First-principles data

* cubic BaFeO3 (space group Pm-3m), (111) biaxial strain, ε = -1.2%: r2SCAN V/N 12.0 A^3/atom; vs measured: unstrained BaFeO3 (R3m): volume = 13.08 Å³/atom (293 K, diffraction)